Computed values

According to DFT-PBEsol, a neutral Ge vacancy (site 5 of 9) in Ge9Sn [R3m] (Sn-rich case, periodic cell with 30 atoms) (remark: doubtful) has a formation energy of 2.47 eV.
At the DFT-PBEsol level, a Fe3Mo(0001) slab [P63/mmc] (thickness t = 4.0 Å) shows a surface formation energy of 2.99 J/m2.
According to DFT-PBE, a neutral C vacancy (next to 3 Hf and 3 Nb) in C4HfNb2V [R3m] (32-atom supercell) has an average displacement of first-nearest-neighbor atoms away from the defect site of 0.058 Å and a maximum host-atom displacement Δr_max of 0.070 Å.
At the MACE-MPA-0 (machine-learned potential) level, Ga2AlAs3 [Cm] shows a ΔH_f of -0.40 eV/atom.
At the DFT-PBEsol level, the (111) surface of Nb [Im-3m] (9.4 Å film) shows a workfunction of 3.87 eV. As measured, the (111) surface of Nb (Im-3m) has a work function of 4.36 eV (bcc, single crystal, (111) face).
At the WC level, AlAsGaN [R3m] shows an electronic DOS in a window of about ±0.4 eV centered on the Fermi energy of 0.154 states/eV per atom.
At the DFT-r2SCAN level, Al5As8GaIn2 [Imm2] shows a volumetric mass density of 4.440 g/cm³, a mean nearest-neighbour distance of 2.475 Å, a lattice constant a of 8.173 Å, a lattice parameter b of 8.183 Å, a unit-cell edge length c of 11.56 Å and an average distance from Ga to its 4 nearest neighbors of 2.493 Å.
At the DFT-PBEsol level, Na4SeS [P4/mmm] shows a volumetric mass density of 2.317 g/cm³, a mean nearest-neighbour distance of 2.851 Å, an average distance from S to its 8 nearest neighbors of 2.842 Å and an average distance from Se to its 8 nearest neighbors of 2.897 Å.
At the DFT-r2SCAN level, In replacing Cd (next to 1 S and 3 Te) in Cd2S3Te2Zn3 [R3m] (25% In substitution) (remark: doubtful) shows a total spin magnetic moment of the cell of 0.416 μ_B and a maximum site-projected spin moment of 0.069 μ_B.
At the DFT-r2SCAN level, BaMn2Sb2 [I4/mmm] (remark: not the ground state) shows an electronic DOS in a window of about ±0.2 eV centered on the Fermi energy of 0.677 states/eV per atom, a spin polarisation of the electronic states near the Fermi level of -36.02 % and a maximum site-projected spin moment of 3.864 μ_B. Experimentally, it has an ordered moment of 3.83 μB (for Mn, at 6 K, by neutron diffraction, on a single crystal).
According to PBE+D3, AlInN2 [P4/mmm] has a mean atomic volume of 10.8 Å³ per atom.
At the DFT-PBEsol level, Cu2CoSnS4 [I-42m] shows a maximum site-projected spin moment of 1.786 μ_B.
At the HSE06@PBE level, a 4H-CSi(10-10) slab [P63mc] (d_slab = 10.7 Å, hydrogen termination) shows an IP of 5.58 eV.
According to DFT-PBEsol, a F6NiRb2(110) slab [Fm-3m] (thickness t = 8.9 Å) has a surface formation energy of 0.19 J/m2.
According to DFT-PBEsol, the (001) surface of anatase IrO2 [I41/amd] (9.6 Å film) has a mean nearest-neighbour distance of 1.967 Å, a film thickness measured between the outermost atomic centers of 7.703 Å and a minimum interatomic distance of 1.957 Å.
According to DFT-PBEsol, Si replacing Ga (site 3 of 3) in AlAs6Ga3In2 [P3m1] (11.1% Si substitution) has a lattice constant a of 4.114 Å, a unit-cell edge length c of 20.12 Å, an average nearest-neighbor distance at the 4-coordinate dopant site of 2.426 Å and an atomic volume change ΔΩ/Ω_0 of 0.093 %.
At the rev-vdW-DF2 level, GeSbScSe3Te [Pm] shows a mean atomic volume of 26.2 Å³ per atom.
At the DFT-PBEsol level, F replacing O (site 3 of 3) in O2Ti [C2221] (1 out of 24) (remark: doubtful) shows a total spin magnetic moment of the cell of 0.399 μ_B and a maximum site-projected spin moment of 0.100 μ_B.
According to AM05, a neutral Mn vacancy in spinel MnSc2Se4 (28-atom supercell) has a computed largest energy gap near the Fermi level of 0.558 eV and a computed occupied-unoccupied gap of 0.000 eV.
According to rev-vdW-DF2, an ultrathin sheet of GeS2Sn [Pmc21] (3L) (remark: doubtful) has an electron affinity of 4.47 eV.
According to DFT-r2SCAN, a neutral Sr vacancy in SrAlSi [P-6m2] (24-atom cell, from the pure elements) has a formation energy of 2.75 eV.
At the DFT-PBEsol level, a HfMoN2(11-20) slab [P-6m2] (thickness t = 8.9 Å) shows a mean nearest-neighbour distance of 2.096 Å, a film thickness measured between the outermost atomic centers of 7.535 Å and a minimum interatomic distance of 2.025 Å.
According to SevenNet-0 (machine-learned potential), AlCu2O4Sc [P-3m1] has a mean atomic volume of 11.6 Å³ per atom.
At the PBEsol+D3 level, a neutral Ga-on-B antisite (site 4 of 5) in GaB5As6 [Cm] (36-atom cell, from the pure elements) (remark: doubtful: it includes the strain energy of another functional's geometry) shows a formation energy of 0.13 eV.